First-principles data

r²SCAN+rVV10 predicts that Ba₃Tl₂I₈ (space group P1) has a ρ_calc of 5.44 g cm⁻³, an energy relative to the most stable decomposition products of 32 meV atom⁻¹ and an E_coh per atom of 3.41 eV per atom.

r2SCAN predicts that CsHIF₇ (space group P-1) has a cell volume per atom of 16.6 Å³ per atom. When it is measured, the volume is 16.32 Å³/atom (120 K, diffraction).

DD-r²SCANH with spin-orbit coupling predicts that ZrAg₂Br₆ (space group P-31c) has a lowest direct band-to-band transition energy minus band gap in DD-r2SCANH of 0.04 eV.

a calculation of effective masses (r²SCAN on HSE06's structure, without spin-orbit coupling) gives CdAs₂O₆ (space group P-31m) an average hole effective mass (r2SCAN) of 2.21 mₑ, a m*_DOS,e of 0.29 mₑ, a m*e along the lightest axis of 0.28 mₑ, a heaviest principal electron mass of 0.33 mₑ, a CB to CB+1 separation ΔE at the CBM k-point of 3.12 eV and a density of states effective mass of holes mdh of 8.61 mₑ.

r²SCAN+rVV10 gives monoclinic Cd₃TeO₆ an average electron effective mass of 0.22 mₑ.

r2SCAN gives HfC₂N₄ (space group I4/mmm) a formation energy per atom of -0.41 eV per atom.

r²SCAN+rVV10 predicts that Ba2MgCl6 (space group C2/m) has a formation energy per atom of -2.73 eV per atom.

r²SCAN+rVV10 gives Sb₂Te₃ (space group P-3m1) a formation energy per atom of -0.13 eV per atom. As measured, Sb2Te3 (rhombohedral, R-3m) has a formation enthalpy of -56.5 kJ/mol (298 K).

r²SCAN+rVV10 gives PaLiP₂ (space group I4₁/amd) a min ω_opt(Γ) of -21 cm^-1 and a wavenumber of the highest vibrational mode at the Brillouin zone center with TO–LO splitting of 395 cm^-1.

r²SCAN+rVV10 predicts that LuB₂C (space group Pbam) has a formation energy per atom of -0.65 eV per atom.

r2SCAN predicts that BiTl₂Pd₃ (space group P6/mmm) has a ρ_calc of 11.79 g cm⁻³, an energy relative to the most stable decomposition products of 78 meV atom⁻¹, an E_coh per atom of 3.30 eV per atom and a density of states at the Fermi level of 0.60 per eV per atom.

r²SCAN+rVV10 predicts that ordered BaAlGe₀.₅Si₀.₅ (space group P-6m2) has a ρ_calc of 4.28 g cm⁻³, an energy relative to the most stable decomposition products of -3 meV atom⁻¹, an E_coh per atom of 4.01 eV per atom and a density of states at the Fermi level of 0.45 per eV per atom.

r²SCAN, of the electrons alone, at long wavelengths predicts that Pb2SnF6 (space group P21/c) has a birefringence δ of 0.043 and an optical refractive index of 1.848.

r2SCAN gives La₂O₃ (space group Cmc2₁) a calculated band gap of 4.07 eV. Experiment gives La2O3 (P-3m1) a band gap of 6.0 eV.

HSE06 predicts that monoclinic In₂Ge₂O₇ has a calculated minimum direct band gap of 3.89 eV, a ρ_calc of 5.67 g cm⁻³ and an energy relative to the most stable decomposition products of -27 meV atom⁻¹. Experiment gives In2Ge2O7 (C2/m) a band gap of 4.43 eV.

r2SCAN gives ScNi₂YO₆ (space group R3) a cell volume per atom of 10.4 Å³ per atom.

r²SCAN+rVV10 predicts that RhSeCl (space group P6₃mc) has a calculated band gap of 1.51 eV. As measured, it has a band gap of 1.4 eV (powder, 295 K, transmission EELS onset).

r2SCAN gives Mo₂WSe₄S₂ (space group Amm2) a formation energy per atom of -0.78 eV per atom.

r2SCAN gives Li₄O₂F₃ (space group C2/m) a net magnetization of 0.00 Bohr magnetons per atom.

Boltzmann equation in PET-MAD, on a structure that the potential relaxed and DFT didn't predicts that GaRb₃S₃ (space group C2/m) (temperature: 300) has a wave-like tunneling fraction of κL at 300 K from the Boltzmann transport equation with a machine learning potential of 18 %, a proportion of heat-carrying phonon scattering due to 4-phonon interactions at 300 K (Peierls-Boltzmann equation, machine-learning force field) of 10 % and a Λ at κ_cum/κL = 0.5 (MLP-based phonon BTE, 300 K) of 12.4 nm.

r2SCAN gives Rb₃SbO₃ (space group P2₁3) (temperature: 300) a lattice thermal conductivity along the most conductive direction at 300 K (BTE, r2SCAN) of 0.71 W/m·K, an isotopically pure average lattice thermal conductivity at 300 K (r2SCAN, BTE) of 0.71 W/m·K, a proportion of heat-carrying phonon scattering due to four-phonon interactions in an r2SCAN BTE calculation at 300 K of 18 % and a phonon mean-free-path at a normalised accumulated thermal conductivity of 0.5 at 300 K (Peierls–Boltzmann equation, r²SCAN) of 19.3 nm.

r2SCAN predicts that Sn₄Ba (space group P6/mmm) has a cell volume per atom of 31.6 Å³ per atom.

r2SCAN gives rhombohedral NbKO₃ (space group R3m) (remark: without LO-TO splitting) an ω_max(Γ) of 591 cm^-1. Experiment gives it a highest zone-centre phonon of 600 cm⁻¹ (A1(TO) frequency).

r2SCAN gives MgTi2CN2 (space group P-3m1) a cell volume per atom of 9.9 Å³ per atom.

vdW-DF-cx predicts that Hg₂GeTe₃ (space group Cmc2₁) has a ρ_calc of 7.50 g cm⁻³ and a density of states at the Fermi level of 0.11 per eV per atom.

HSE06+D3 predicts that wurtzite GaSb (space group P6₃mc) has a calculated minimum direct band gap of 0.81 eV, a calculated fundamental gap including spin–orbit effects of 0.55 eV, a ρ_calc of 5.75 g cm⁻³ and an energy relative to the most stable decomposition products of 13 meV atom⁻¹. Measurements on GaSb (P63mc) find a band gap of 0.84 eV (nanostructure, monochromated valence EELS onset). Measurements on GaSb (zincblende, F-43m) find a density of 5.62 g/cm³.

r²SCAN, from the optical spectrum predicts that Al₄Pt₂Mg (space group R-3m) has a conduction-electron plasma energy of 6.88 eV.

r2SCAN gives SnBaGe₃ (space group I4mm) a width of the spectral range with hyperbolic behavior of 0.26 eV, a metric chroma (C*) of 4, a CIELAB lightness of 82, a colour coordinate a* of -1, a CIELAB b* of -4 and a lowest plasma energy ħω_p over all polarisations of 1.78 eV.

r²SCAN+rVV10 predicts that RbCl₃ (space group R-3m) has a ρ_calc of 2.86 g cm⁻³, an energy relative to the most stable decomposition products of 20 meV atom⁻¹ and an E_coh per atom of 2.47 eV per atom.

phonons alone in PBEsol, at 300 K, with spin-orbit coupling gives TlZr (space group P4/mmm) a phonon-limited electrical resistivity at 300 K including spin-orbit coupling of 16.51 μΩ-cm and a conduction-electron mean free path at 300 K with spin-orbit effects included of 8.0 nm.

HSE06 gives SrCs₂P₆ (space group P6/m) a calculated band gap of 1.19 eV.

r2SCAN predicts that RhThP (space group I4₁md) has a cell volume per atom of 19.9 Å³ per atom.